Task: estimate the PBE+D3(BJ) result for alpha-quartz SiO<sub>2</sub> ((0001) plane strained biaxially by +1.5%).
Answer: volume 12 Å³ per atom
Measurements on unstrained SiO2 (P3221) find a volume of 12.55 Å³/atom (diffraction).

Task: estimate the PBE result for ScGaO3 (R3c) (+2% biaxial strain in the (0001) plane).
Answer: volume 11 Å³ per atom

Task: estimate the r²SCAN result for cubic Cs<sub>2</sub>TlInF<sub>6</sub> (#225).
Answer: volume 21 Å³ per atom

Task: estimate the PET-OMat-S+D3(BJ) (machine-learned potential) result for trigonal ZrSnO<sub>4</sub> (#164) ((0001) plane strained biaxially by -0.75%).
Answer: volume 14 Å³ per atom

Q: What does MACE-MPA-0 (machine-learned potential) give for EuCo2Si2 (I4/mmm) (-3% biaxial strain in the (001) plane)?
A: The volume is 15 Å³ per atom.

Task: estimate the PBEsol result for monoclinic BaSrGa<sub>4</sub>Te<sub>8</sub> (#5) (-0.75% uniaxial strain parallel to [001]).
Answer: volume 32 Å³ per atom

Q: What does PBE give for Cs2Ni3ZrF12 (R-3m)?
A: The volume is 17 Å³ per atom.

Q: What does SevenNet-l3i5 (machine-learned potential) give for hexagonal InAlS<sub>3</sub> (#194) (-1% uniaxial strain parallel to [11-20])?
A: The volume is 21 Å³ per atom.

Task: estimate the MACE-MPA-0 (machine-learned potential) result for Pt5PdGe2Si (Amm2) (+0.8% biaxial strain in the (001) plane).
Answer: volume 15 Å³ per atom

Task: estimate the PET-OMAD-S (machine-learned potential) result for InScNP (P3m1) (+2.25% biaxial strain in the (0001) plane).
Answer: volume 20 Å³ per atom

Task: estimate the vdW-DF-cx result for tetragonal BiLiOS (#129).
Answer: volume 17 Å³ per atom

Q: What does MACE-MPA-0 (machine-learned potential) give for NbRh3 (Pm-3m)?
A: The volume is 15 Å³ per atom.
In the lab, it shows a volume of 14.34 Å³/atom (diffraction).

Q: What does PBEsol give for trigonal PtBi<sub>2</sub> (#164) (initial structure: C2/m)?
A: The volume is 26 Å³ per atom.
Experimentally, PtBi2 (Pa-3) has a volume of 25.08 Å³/atom (diffraction).

Task: estimate the SevenNet-l3i5+D3(BJ) (machine-learned potential) result for SnSiO4 (P2).
Answer: volume 14 Å³ per atom

Q: What does PBEsol give for rhombohedral Sc<sub>4</sub>InN<sub>5</sub> (#166) ((0001) plane strained biaxially by -1.5%)?
A: The volume is 11 Å³ per atom.

Q: What does LDA give for Cr3TlB4 (Pmmm)?
A: The volume is 9 Å³ per atom.

Task: estimate the r²SCAN result for Cs2LiLaF6 (Fm-3m).
Answer: volume 18 Å³ per atom

Q: What does PBEsol give for monoclinic Al<sub>3</sub>PAsSb (#8)?
A: The volume is 24 Å³ per atom.

Task: estimate the revPBE result for Pd (Fm-3m).
Answer: volume 16 Å³ per atom
When it is measured, the volume is 14.71 Å³/atom (diffraction).

Task: estimate the MACE-MPA-0 (machine-learned potential) result for hexagonal Nb<sub>4</sub>As<sub>2</sub>O (#187).
Answer: volume 16 Å³ per atom

Task: estimate the PBE result for tetragonal Sr<sub>2</sub>HfZrO<sub>6</sub> (#127) ((001) plane strained biaxially by +1.2%).
Answer: volume 14 Å³ per atom

Q: What does PBE give for monoclinic HfZr<sub>3</sub>C<sub>2</sub>N<sub>2</sub> (#8)?
A: The volume is 12 Å³ per atom.

Q: What does PBE give for cubic Ni (#225)?
A: The volume is 11 Å³ per atom.
Experiment gives it a volume of 10.94 Å³/atom (diffraction).

Q: What does PBEsol give for InAlAsSb (R3m)?
A: The volume is 29 Å³ per atom.